MACE-MPA-0 (machine-learned potential) gives orthorhombic Al2InPtSn2Sr3 [Amm2] a Voigt–Reuss–Hill shear modulus of 24.83 GPa, an E_VRH of 63.51 GPa, a frequency of the highest optical mode at Γ in the computed cell of 247.6 1/cm, a formation energy referenced to the P-62m phases of Sr3PtIn3Sn2 and Sr3PtAl3Sn2 of -4.379 meV per atom, a ν_VRH of 0.279 and a speed of sound (longitudinal, polycrystalline) of 3.676 km s⁻¹.

PBEsol gives a free-standing 2D crystal of GeS2Se4Sn2 an electron effective mass of 0.37 m0.

HSE06 predicts that Na3Ca2BiO6 [Fddd] has a ΔHf of -1.97 eV/atom.

HSE06 gives Ca_Sr in orthorhombic Lu2O4Sr [Cmcm] (1 in every 4 substituted) an a of 3.290 Å, a lattice parameter b of 10.90 Å, a cell parameter along the c axis of 10.94 Å, a ⟨d⟩ from the doped site to its 6 NNs of 2.508 Å and a relative change in mean atomic volume of -1.232 %.

MS0 gives Hf substituting for Zr in ZrPd3Ge2 [Pmc21] (1 in 4) a N(E) within ~0.4 eV of EF of 0.520 states/eV per atom.

r²SCAN+SOC gives Pb_Cu in hexagonal As2AuBa2Cu [P-6m2] (1 in every 4 substituted) a N(E) within ~0.4 eV of EF of 0.218 states/eV per atom.

PBEsol predicts that HfVO4 [C2/m] has a maximum local spin moment of 0.754 μB.

PBEsol+DMFT predicts that hexagonal CrFe3Nb2 [P63/mmc] has a max. long-lived d moment (PM state) of 0.734 μB and a max. instantaneous d moment of 2.132 μB.

PBEsol+D3 gives a free-standing 2D crystal of trigonal Ag2I6Te [P-31m] (1L) an electron affinity (EA) of 4.28 eV.

PET-OMAD-S (machine-learned potential) gives monoclinic ordered HgAl1.5Ga0.5Se2Te2 [C2] a Voigt–Reuss–Hill shear modulus of 18.52 GPa, an E_VRH of 46.65 GPa, a frequency of the highest optical mode at Γ in the computed cell of 362.4 1/cm, a formation energy referenced to the C2 phases of HgGa2Se2Te2 and HgAl2Se2Te2 of -0.443 meV per atom, a ν_VRH of 0.259 and a speed of sound (longitudinal, polycrystalline) of 3.150 km s⁻¹.

PET-OMAD-S (machine-learned potential) gives a neutral N interstitial in Pd3Tl2S2 [R-3m] (28-atom cell, from the pure elements) an E_form of 2.35 eV.

LDA predicts that monoclinic Ga6S6SeTe2 [C2/m] (remark: doubtful: it includes the strain energy of another functional's geometry) has a formation energy referenced to the R-3m phases of Ga2S2Te and Ga2S2Se of 9.448 meV per atom.

r2SCAN gives the (11-20) surface of rhombohedral Ga2PdSc4Zn [R-3m] (film thickness 7.0 Å) a N(E) within ~0.2 eV of EF of 0.730 states/eV per atom.

PBEsol predicts that Cu_Ag in tetragonal AgMg4Rh [P4/mmm] (1 in every 4 substituted) (remark: doubtful) has a ΔE_sub of 0.40 eV.

r²SCAN+rVV10 gives monoclinic GeMnSe4 [P2/m] a calculated electronic band gap of 0.00 eV.

rigid-ion Morse (force field) gives α-O4SiZn2 a cell volume per atom of 12.4 A^3/atom. Measurements on it find a volume of 12.52 Å³/atom (diffraction).